First-principles data

compound  space group  case  method  remark  result  experiment
NbZr3C4  Pmmm  on the lattice of NbTi3C4  r2SCAN  -  electron-phonon coupling parameter 0.368; electronic MFP λe (T = 300 K) 13.41 nm  -
sodium disulfide (NaS)  Cmce, No. 64  -  r2SCAN  without LO-TO splitting  highest Γ-point phonon frequency 469 cm-1  NaS (P63/mmc): highest zone-centre phonon 450 cm⁻¹ (powder, Raman)
ScPtZn  I4mm, No. 107  -  HSE06  doubtful: it includes the strain energy of another functional's geometry  formation energy per atom -0.99 eV atom⁻¹  -
FeSi-type manganese monosilicide  -  -  AM05+SOC  -  magnetic moment 0.49 μB per atom  saturation moment per atom 0.2 μB (B20, spontaneous moment per Mn; helimagnetic in zero field)